First-principles data

Compound & Symmetry & System & experiment & Method & Result \\
\hline
InGa3As2Sb2 & P3m1 & under biaxial strain of +2.4% in the (0001) plane & - & PBE & lattice parameter a 4.394 Å; lattice parameter c 14.11 Å; density ρ 5.049 g/cc; mean nearest-neighbour distance 2.626 Å; minimum first-shell coordination distance d_min of Ga 2.518 Å; longest Ga bond length in the first coordination shell 2.709 Å \\
VMnNiGe & F-43m & pressure: 16 GPa & - & PBE & lattice parameter a 5.665 Å; density ρ 8.665 g/cc; mean nearest-neighbour distance 2.453 Å; average distance from the Ge site to its 8 nearest neighbors 2.453 Å \\
tetragonal K2SnBr6 & - & under biaxial strain of -2.4% in the (001) plane & unstrained K2SnBr6 (phase not stated): density = 3.783 g/cm³ & PBE & lattice parameter a 7.369 Å; lattice parameter c 11.46 Å; density ρ 3.608 g/cc; mean nearest-neighbour distance 2.843 Å; minimum first-shell coordination distance d_min of Sn 2.640 Å; longest Sn bond length in the first coordination shell 2.677 Å \\
Rb2GeSe3 & C2/m & under biaxial strain of +1.5% in the (001) plane & Rb2GeSe3 (C2/m): a = 13.885, b = 7.133, c = 9.984 Å (X-ray diffraction, on the paper's own axes) & PBEsol & lattice parameter a 14.14 Å; lattice parameter b 7.190 Å; lattice parameter c 10.03 Å; density ρ 3.843 g/cc; mean nearest-neighbour distance 2.701 Å; minimum first-shell coordination distance d_min of Ge 2.308 Å \\
SnReS2Se2 & P3m1 & - & - & r2SCAN+D3(BJ) & lattice parameter a 3.489 Å; lattice parameter c 24.47 Å; density ρ 6.786 g/cc; mean nearest-neighbour distance 2.549 Å \\
AuCuSn2 & P-31m & +1.2% [1-100] uniaxial strain & - & PBEsol & lattice parameter a 7.411 Å; lattice parameter c 5.234 Å; density ρ 10.07 g/cc; mean nearest-neighbour distance 2.683 Å; minimum first-shell coordination distance d_min of Sn 2.746 Å; longest Sn bond length in the first coordination shell 2.844 Å \\
HfSSe & P3m1 & - & - & PBE+D3(BJ) & lattice parameter a 3.660 Å; lattice parameter c 5.912 Å; density ρ 7.009 g/cc; mean nearest-neighbour distance 2.583 Å; minimum first-shell coordination distance d_min of S 2.540 Å; longest S bond length in the first coordination shell 2.540 Å \\
Heusler LiRhGa2 & - & - & a = 6 Å (single crystal, 295 K, single-crystal X-ray diffraction) & r2SCAN & lattice parameter a 6.007 Å; density ρ 7.639 g/cc; mean nearest-neighbour distance 2.601 Å \\